DFT results

formula, space group, case, theory, remark, result, experiment
WCoLaNaO6, "P21/m, #11", "V_Na^{0}, 40-atom cell", DFT-r2SCAN, -, calculated widest band gap in the vicinity of the Fermi level 0.816 eV; calculated energy gap between occupied and unoccupied states 0.000 eV, -
MgPb4S5 (magnesium lead sulfide), "Immm, #71", "V_S^{0} (site 3 of 3), 30-atom cell", rVV10, -, calculated widest band gap in the vicinity of the Fermi level 0.616 eV; calculated energy gap between occupied and unoccupied states 0.616 eV, -
strontium titanate (SrTiO3), "R-3c, #167", -, B3LYP, -, calculated widest band gap in the vicinity of the Fermi level 3.699 eV; calculated energy gap between occupied and unoccupied states 3.699 eV, SrTiO3 (Pm-3m): band gap 3.2 eV (298 K)
rocksalt rubidium bromide, "Fm-3m, #225", "I_Br, 1 in 16", DFT-HSE06, -, calculated widest band gap in the vicinity of the Fermi level 5.218 eV; calculated energy gap between occupied and unoccupied states 5.218 eV, "undoped RbBr (rocksalt, Fm-3m): band gap 7.4 eV"
Re2STe3, P-1, "Se substituting for S, 1 in 6", HSE06+D3(BJ), -, calculated widest band gap in the vicinity of the Fermi level 0.499 eV; calculated energy gap between occupied and unoccupied states 0.499 eV, -
Mg2CdZnTe4, I-42m, -, PBEsol+D3(BJ), -, calculated widest band gap in the vicinity of the Fermi level 1.389 eV; calculated energy gap between occupied and unoccupied states 1.389 eV, -
GaInSTe, "Pm, #6", -, DD-RSH-CAM, -, calculated widest band gap in the vicinity of the Fermi level 1.366 eV; calculated energy gap between occupied and unoccupied states 1.366 eV, -
silver tetracyanoborate (AgBC4N4), "P-43m, #215", "Ga_N, 1 in 16", DFT-r2SCAN, -, calculated widest band gap in the vicinity of the Fermi level 2.170 eV; calculated energy gap between occupied and unoccupied states 2.170 eV, -
Rb2PbO3 (rubidium lead oxide), "Pnma, #62", -, vdW-DF3-opt1, doubtful, calculated widest band gap in the vicinity of the Fermi level 1.643 eV, -
hafnon (hafnium silicate), -, -, DFT-PBEsol, -, calculated widest band gap in the vicinity of the Fermi level 5.382 eV; calculated energy gap between occupied and unoccupied states 5.382 eV, HfSiO4 (amorphous): band gap 6.0 eV
Cd3Zn2Te5 (cadmium zinc telluride), "I-4m2, #119", "Zn_Te^{0} (site 3 of 3), 30-atom cell", DFT-r2SCAN, -, calculated widest band gap in the vicinity of the Fermi level 0.513 eV; calculated energy gap between occupied and unoccupied states 0.513 eV, "Zn0.40Cd0.60Te (alloy, F-43m): band gap 1.84 eV (film, 4.5 K, exciton photoluminescence plus binding energy)"
Ba2BiNbO6, R3, "neutral Nb interstitial, 30-atom cell", DFT (LDA), -, calculated widest band gap in the vicinity of the Fermi level 1.597 eV; calculated energy gap between occupied and unoccupied states 0.000 eV, "Ba2BiNbO6 (double perovskite, R-3): band gap 2.8 eV (film, 300 K, UV-vis-NIR absorption)"
Al6PAs4Sb, "Pm, #6", -, r²SCAN+D3(BJ)-ATM+SOC, -, calculated widest band gap in the vicinity of the Fermi level 1.117 eV; calculated energy gap between occupied and unoccupied states 1.117 eV, -
InGa3Se4 (indium gallium selenide), "P63mc, #186", -, HSEsol, -, calculated widest band gap in the vicinity of the Fermi level 1.446 eV; calculated energy gap between occupied and unoccupied states 1.446 eV, -
Sn2Si5Ge7, P1, -, DFT-PBEsol, -, calculated widest band gap in the vicinity of the Fermi level 0.261 eV; calculated energy gap between occupied and unoccupied states 0.261 eV, -
Cd3Mg2Se2Te3, "I-4m2, #119", "Bi_Mg, 1 in 6", DFT-HSE06, -, calculated widest band gap in the vicinity of the Fermi level 0.886 eV; calculated energy gap between occupied and unoccupied states 0.368 eV; total spin moment per cell 1 Bohr magnetons; largest local spin magnetic moment μ_spin 0.358 Bohr magnetons, -